rutile GeO2 (space group P42/mnm), (101) surface, 4.8 Å film | HSE06@PBE | calculated band gap: 5.3 eV; vs expt.: bulk GeO2 (rutile, P42/mnm): band gap 4.6 eV (single crystal, spectroscopic ellipsometry)
alpha-ZrNBr | MACE-MPA-0+D3(BJ) (machine-learned potential) | volume: 21 Å³ per atom; vs expt.: volume 21.37 Å³/atom (diffraction)
GeSi$_{5}$N$_{8}$ (space group I-4), neutral Si vacancy (site 1 of 2), 28-atom host supercell | SCAN | net spin moment of the cell: 4 μB | largest spin moment on one atom: 0.551 μB
AgNa$_{4}$Cl$_{5}$ (space group C2/m), Se dopant on a Cl site (site 3 of 3), 1/15 substitution | r²SCAN | lattice constant a: 6.810 Å | lattice constant b: 19.77 Å | lattice constant c: 3.978 Å | mean distance from the doped site to its 6 nearest neighbours: 2.783 Å | change in volume per atom: 0.381 %
ZrHfO$_{4}$ (space group P2$_{1}$), (100) slab, t$_{film}$ = 15.3 Å | HSE06@PBE | ionization energy: 8.4 eV
PbSnSeTe (space group R3m), (11-20) surface, 6.6 Å film | PET-OMat-S (machine-learned potential) | surface energy: 0.4 J/m²
ZnMgO$_{2}$ (space group P3m1), (11-20) slab, t$_{film}$ = 9.8 Å | SCAN | electron affinity: 3.4 eV
TiZrSnS6, sheet | rev-vdW-DF2 | calculated band gap: 0.7 eV